Simulation summary

r2SCAN run on rutile MgF2 (P42/mnm), (001) surface, 4.5 Å film finished: calculated band gap E_g = 6.6 eV; vs measured: bulk MgF2 (P42/mnm): band gap = 12.4 eV (reflectance)
HSE06@PBE run on wurtzite GaAs (P6_3mc), (10-10)-oriented surface, 13.8 Å thick film finished: calculated band gap E_g = 1.5 eV; vs measured: bulk GaAs (F-43m): band gap = 1.4 eV (300 K)
PBEsol run on orthorhombic NiSi2P3 (Imm2), (010)-oriented surface, 11.1 Å thick film finished: calculated band gap E_g = 0.0 eV
HSE06@PBE run on 1T-HfSe2, 2D sheet, 1L finished: calculated band gap E_g = 1.3 eV; vs measured: bulk HfSe2 (CdI2-type layered hexagonal, P-3m1): band gap = 1.22 eV (single crystal, 300 K, optical absorption)
HSE06@PBE run on hexagonal BaS (P6_3/mmc) finished: calculated band gap E_g = 3.3 eV; vs measured: BaS (rock salt, Fm-3m): band gap = 3.8 eV
PBE run on rhombohedral SrBaO2 (R-3m), (11-20)-oriented surface, 3.8 Å thick film finished: calculated band gap E_g = 1.9 eV
PBE run on Ga2Au, (111)-oriented slab, about 7 Å thick, with indium in place of the outermost gallium finished: calculated band gap E_g = 0.0 eV
PBEsol run on tetragonal LiGe (I4_1/amd), (001)-oriented surface, 11.4 Å thick film finished: calculated band gap E_g = 0.0 eV
r2SCAN run on MgO (F-43m) finished: calculated band gap E_g = 4.3 eV; vs measured: MgO (rock salt, Fm-3m): band gap = 7.7 eV
r2SCAN run on monoclinic Sb4SeTe5 (C2/m) finished: calculated band gap E_g = 0.0 eV
LDA run on trigonal Ta2N (P-31m) finished: calculated band gap E_g = 0.0 eV; vs measured: Ta2N (phase not stated): band gap = 0 eV (metallic, no gap)
HSE06 run on GeSiN2O (Cm), (010) surface, 9.0 Å film finished: calculated band gap E_g = 3.2 eV
HSE06 run on arsenopyrite-type RuSbTe finished: calculated band gap E_g = 1.2 eV; vs measured: band gap = 0.5 eV
rev-vdW-DF2 run on rhombohedral GeBiSbSe4 (R3m), 2D sheet, 2L finished: calculated band gap E_g = 0.0 eV
LDA run on HfSnS2Se2 (Pm) finished: calculated band gap E_g = 0.0 eV
LDA run on orthorhombic CrSBr (Pmmn), 2D sheet, 1L finished: calculated band gap E_g = 0.3 eV; vs measured: CrSBr (Pmmn): optical gap = 1.33 eV (film, 3 layers, 4 K, micro-photoluminescence)
HSEsol run on CsCl-type CsH, (110)-oriented surface, 10.9 Å thick film finished: calculated band gap E_g = 2.7 eV; vs measured: CsH (Fm-3m): band gap = 4.4 eV (at zero pressure)
PBE run on tetragonal ZrSiO4 (I4_1/amd), (110)-oriented surface, 9.4 Å thick film finished: calculated band gap E_g = 4.3 eV; vs measured: bulk ZrSiO4 (body-centred tetragonal, I41/amd): band gap = 6.5 eV (approximate experimental value)
rSCAN run on monoclinic Zr3GeO8 (P2/m) finished: calculated band gap E_g = 2.9 eV
WC run on orthorhombic AgW2 (Fmmm), (001)-oriented surface, 20.8 Å thick film finished: calculated band gap E_g = 0.0 eV
r2SCAN run on rock-salt MgS finished: calculated band gap E_g = 3.5 eV
HSE06@PBE run on tetragonal BeLiAs (P4/nmm), (100)-oriented surface, 11.3 Å thick film finished: calculated band gap E_g = 1.8 eV
PBEsol run on monoclinic Nb2Ta2SSe7 (Cm), 2D sheet, 1L finished: calculated band gap E_g = 0.0 eV
PBE+D3(BJ) run on rhombohedral Sc4SbAs3Se8Te4 (R3m) finished: calculated band gap E_g = 0.3 eV